Calculated properties

Q: What does DD-RSH-CAM give for MgCdZn₃Te₅ [R3m, rhombohedral]?
A: The theoretical minimum vertical band gap is 2.341 eV.

Task: estimate the DFT-PBEsol result for Ca3N2 [C2/m].
Answer: theoretical minimum vertical band gap 1.547 eV
As measured, Ca3N2 (α, anti-bixbyite, Ia-3) has a band gap of 1.55 eV.

Q: What does hybrid DFT (HSE06) give for AgSbSe2 [Pnma]?
A: The theoretical minimum vertical band gap is 1.589 eV.

Task: estimate the r2SCAN+D3(BJ)-ATM result for CH₅NO₂ [Pc, monoclinic].
Answer: theoretical minimum vertical band gap 5.258 eV

Task: estimate the evGW0@r2SCAN result for MgCu₂GeSe₄ [I4̄2m, tetragonal].
Answer: theoretical minimum vertical band gap 0.933 eV

Task: estimate the HSE06+D3 result for 3R-ZnIn₂S₄ (+1.5% (0001) biaxial strain).
Answer: theoretical minimum vertical band gap 1.222 eV
As measured, unstrained ZnIn2S4 (R3m) has a band gap of 2.86 eV (single crystal, optical absorption at room temperature).

Q: What does M06 give for fergusonite LaNbO₄ [C2/c, monoclinic]?
A: The theoretical minimum vertical band gap is 6.271 eV.
In experiments on it, the band gap is 4.35 eV (monoclinic fergusonite, powder, UV-vis diffuse reflectance).

Q: What does hybrid DFT (HSE06) give for LiSnN [P6₃mc, hexagonal]?
A: The theoretical minimum vertical band gap is 2.374 eV.

Q: What does vdW-DF3-opt1 give for Cu₂AlBSe₄ [I4̄, tetragonal] ([001] axis strained by +3%, remaining dimensions unchanged)?
A: The theoretical minimum vertical band gap is 1.136 eV.

Q: What does ωB97X give for Ag₃AuSe₂ [R3̄c, rhombohedral] (keeping the Na₃AuSe₂ lattice)?
A: The theoretical minimum vertical band gap is 5.636 eV.
When unstrained Ag3AuSe2 (I4132) is measured, the band gap is 0.9 eV (powder, diffuse reflectance).

Q: What does HSE03 give for InGaMgO₄ [Imma, orthorhombic]?
A: The theoretical minimum vertical band gap is 3.654 eV.

Q: What does HISS give for Ga₄AlAs₃Sb₂ [R3m, rhombohedral]?
A: The theoretical minimum vertical band gap is 0.747 eV and the orientationally averaged effective hole mass (harmonic average) is 0.173 m0.

Task: estimate the hybrid DFT (HSE06) result for SrSnO₂ [Pmmn, orthorhombic].
Answer: theoretical minimum vertical band gap 1.899 eV

Task: estimate the hybrid DFT (HSE06) result for Sc₂PbTiO₆ [R3, rhombohedral] (+3.6% biaxial strain in (0001), no Poisson relaxation).
Answer: theoretical minimum vertical band gap 3.953 eV

Task: estimate the HSE06+D3(BJ) result for Bi4SOSe2Cl4 [Cm] (+4.5% uniaxial strain along [001]).
Answer: theoretical minimum vertical band gap 2.356 eV

Task: estimate the DD-RSH-CAM+SOC result for RbScTe₂ [R3̄m, rhombohedral] (+1% strain applied along the [11̄00] axis).
Answer: theoretical minimum vertical band gap 2.385 eV

Task: estimate the PBE0 result for CaC2-type SrC₂ (+1% (100) biaxial strain).
Answer: theoretical minimum vertical band gap 4.512 eV

Task: estimate the PBE0 result for SnPtS4 [P-3m1] (at 0.5 GPa).
Answer: theoretical minimum vertical band gap 2.875 eV

Task: estimate the HLE16 result for Ta₂S₅ [C2/c, monoclinic].
Answer: theoretical minimum vertical band gap 0.679 eV

Q: What does DFT (r2SCAN) give for FrNa₃I₄ [Cmmm, orthorhombic]?
A: The theoretical minimum vertical band gap is 3.788 eV.

Task: estimate the hybrid DFT (HSE06) result for Be₂Zn₃S₃Te₂ [R3m, rhombohedral].
Answer: theoretical minimum vertical band gap 1.472 eV and orientationally averaged effective hole mass (harmonic average) 0.337 m0

Q: What does DD-r2SCANH give for cubic AlAs?
A: The theoretical minimum vertical band gap is 3.139 eV.
Experiment gives AlAs (F-43m) a smallest direct gap of 3.0 eV (approximate).

Q: What does optB88-vdW give for NaLi₂BN₂ [I4/mmm, tetragonal]?
A: The theoretical minimum vertical band gap is 2.651 eV.

Task: estimate the DFT-PBEsol result for MgHgTe₂ [I4̄2d, tetragonal] (pressure: 1 GPa).
Answer: theoretical minimum vertical band gap 0.861 eV

Q: What does hybrid DFT (HSE06) give for HgZn₄SSe₄ [R3m, rhombohedral] (-1% (101̄0) biaxial strain)?
A: The theoretical minimum vertical band gap is 1.206 eV, the strain energy is 1.594 meV atom⁻¹ and the mean in-plane normal stress in the tension-positive convention is -1.086 GPa.

Task: estimate the DD-r2SCANH result for IrAlS [Pmn2₁, orthorhombic] (keeping the IrGaS lattice).
Answer: theoretical minimum vertical band gap 1.409 eV

Q: What does DFT (LDA) give for ScAlN₂ [R3̄m, rhombohedral] (pressure: 10 GPa)?
A: The theoretical minimum vertical band gap is 2.403 eV.

Task: estimate the DFT (r2SCAN) result for rock-salt SrS [Fm-3m] (-0.8% uniaxial strain along [111]).
Answer: theoretical minimum vertical band gap 3.358 eV
In the lab, unstrained SrS (NaCl structure, Fm-3m) shows a smallest direct gap of 4.83 eV (2 K, at X).

Task: estimate the hybrid DFT (HSE06) result for HfSnO₄ [P4̄2₁m, tetragonal].
Answer: theoretical minimum vertical band gap 4.415 eV

Q: What does hybrid DFT (HSE06) give for ZnSe [P3m1, trigonal]?
A: The theoretical minimum vertical band gap is 2.461 eV.
As measured, ZnSe (cubic, F-43m) has a band gap of 2.67 eV (300 K).

Task: estimate the DFT (r2SCAN) result for SrSi2-type BaSi₂ (+1% strain applied along the [001] axis).
Answer: theoretical minimum vertical band gap 0.173 eV
Experimentally, BaSi2 (Pnma) has a smallest direct gap of 1.39 eV (film, 500 nm, 295 K, direct absorption edge from photocurrent spectrum).

Task: estimate the hybrid DFT (HSE06) result for Si₇C [P4̄m2, tetragonal] (remark: doubtful).
Answer: theoretical minimum vertical band gap 0.307 eV